With LDA, we obtain for ordered Ga0.5Al0.5As (C2) a theoretical direct gap E_g,dir of 0.727 eV.
With LDA, we obtain for a freestanding sheet of Be2PI (R3m) (2 layers) a theoretical direct gap E_g,dir of 1.548 eV.
With r2SCAN+rVV10, we obtain for the (010) surface of Na2LiN3O6 (Imm2) (15.4 Å film) a theoretical direct gap E_g,dir of 2.696 eV.
Calculations on the ordered Hg0.6Zn0.4Se0.4Te0.6(11-20) surface (R3m) (6.7 Å film) with LDA yield a theoretical direct gap E_g,dir of 1.234 eV.
Calculations on TaVO5 (P21/m) with vdW-DF-cx yield a theoretical direct gap E_g,dir of 1.703 eV.
As measured, bulk ZrTiO4 (alloy, Pbcn) has a band gap of 3.65 eV (diffuse reflectance at room temperature). Calculations on the (010) surface of ZrTiO4 (P21212) (12.8 Å film) with HSE03 yield a theoretical direct gap E_g,dir of 4.001 eV.
Calculations on a freestanding sheet of ordered In0.5Ga0.5Se (P-3m1) (2 layers) with revPBE+D3(BJ) yield a theoretical direct gap E_g,dir of 1.294 eV.
Experiment gives bulk InSb (zinc blende, F-43m) a band gap of 0.23 eV (literature experimental data extrapolated to 0 K). With RPBE, we obtain for the InSb-I(110) surface (6.8 Å film) a theoretical direct gap E_g,dir of 0.846 eV.
Calculations on the (11-20) surface of Cd2SeTe (P3m1) (6.8 Å film) with HSEsol yield a theoretical direct gap E_g,dir of 2.411 eV.
Experiment gives MgTe (F-43m) a band gap of 3.6 eV. Calculations on MgTe (P6_422) with HSE06@PBE yield a theoretical direct gap E_g,dir of 2.468 eV.
With r2SCAN+rVV10, we obtain for Sn2SeTe (P21/m) a theoretical direct gap E_g,dir of 0.753 eV.
Measurements on BN (hexagonal (layered), P63/mmc) find a smallest direct gap of 6.42 eV (film, 300 K, photocurrent excitation spectroscopy). Calculations on the c-BN(110) surface (3.8 Å film) with HSE06@PBE yield a theoretical direct gap E_g,dir of 2.153 eV.